Calculated properties

Task: estimate the LDA result for CaI2 (Pnnm).
Answer: volume 37.8 Å³/atom

Task: estimate the rigid-ion Morse (force field) result for SnGe3O8 (C2/m) (-0.5% biaxial strain in the (001) plane).
Answer: energy relative to the unstrained cell 0.746 meV/atom and mean in-plane stress, positive in tension -2.382 GPa

Task: estimate the PBEsol result for ordered Zr0.5Ti0.5H (#47) (-1% (010) biaxial strain).
Answer: density of states within about 0.2 eV of the Fermi level 0.583 states/eV per atom, mean Fermi velocity 2.900 10⁵ m/s, energy relative to the unstrained cell 1.788 meV/atom and mean in-plane stress, positive in tension -2.271 GPa

Q: What does MACE-MPA-0 (machine-learned potential) give for CsNiP3O9 (#146)?
A: The elastic constant C44 is 34.92 GPa, the Poisson's ratio (Hill average) is 0.225, the longitudinal speed of sound in a polycrystal is 5.269 km/s, the transverse speed of sound in a polycrystal is 3.139 km/s and the elastic Debye temperature is 405.8 K.

Q: What does PBE give for TaW3Si8 (C2/m) (+2% uniaxial strain along [100])?
A: The lattice constant a is 8.762 Å, the lattice constant b is 3.223 Å, the lattice constant c is 12.59 Å, the density is 9.362 g/cm³, the mean distance to the nearest neighbour is 2.635 Å and the shortest distance from W to its first shell of neighbours is 2.618 Å.

Q: What does PBEsol give for ordered InP0.4As0.6 (#160)?
A: The lattice constant a is 4.248 Å, the lattice constant c is 51.99 Å, the density is 5.277 g/cm³ and the mean distance to the nearest neighbour is 2.582 Å.

Q: What does r²SCAN+rVV10 give for ScInSi2O7 (#15)?
A: The mean electron mass is 0.47 m_e.

Q: What does PBEsol give for Ga2AlAs3 (#156) (-1% [11-20] uniaxial strain)?
A: The lattice constant a is 4.023 Å, the lattice constant c is 9.863 Å, the density is 4.730 g/cm³, the mean distance to the nearest neighbour is 2.455 Å, the shortest distance from Ga to its first shell of neighbours is 2.456 Å and the longest distance from Ga to its first shell of neighbours is 2.468 Å.

Q: What does PBE+D3(BJ) give for Al4Se3S (P3m1)?
A: The mean electron mass is 0.68 m_e.

Q: What does r²SCAN give for Ge2HfZrO6 (#107) (6 GPa)?
A: The mean electron mass is 0.48 m_e.

When unstrained LiMnVF6 (P42nm) is measured, a = 4.735, c = 9.41 Å (293 K, diffraction). When unstrained LiMnVF6 (trigonal, LiMnGaF6 type, P321) is measured, the density is 3.705 g/cm³ (X-ray density).
Q: What does r²SCAN give for LiMnVF6 (#102) (-2.25% (110) biaxial strain)?
A: The lattice constant a is 4.672 Å, the lattice constant c is 9.155 Å, the density is 3.771 g/cm³, the mean distance to the nearest neighbour is 1.951 Å, the shortest distance from Li to its first shell of neighbours is 1.933 Å and the longest distance from Li to its first shell of neighbours is 2.075 Å.

Q: What does r²SCAN give for Ge2Cd2SeTe3 (#47)?
A: The volume is 26.3 Å³/atom.

Task: estimate the PET-OMAD-S (machine-learned potential) result for HfSc3 (P-6m2).
Answer: bulk modulus 57 GPa

When TiSi2 (Fddd) is measured, the volume is 14.14 Å³/atom (diffraction).
Q: What does PET-OMat-S (machine-learned potential) give for C54 titanium disilicide?
A: The volume is 14.1 Å³/atom.

Task: estimate the LDA result for Hf3NbSe8 (#12).
Answer: density 7.673 g/cm³, mean distance to the nearest neighbour 2.567 Å, lattice constant a 13.09 Å, lattice constant b 7.216 Å, lattice constant c 5.775 Å and β of the conventional cell 90.22 °

Task: estimate the PBE result for WMoCo6 (P-6m2) (+2% uniaxial strain along [0001], other dimensions held).
Answer: net moment 0.24 μB/atom